NaU(SO4)2·H2O (P3221): theory against experiment

Volume
- calculated, r2SCAN+U: 12.39 Å³/atom
- measured: 12.30 Å³/atom (296 K, diffraction)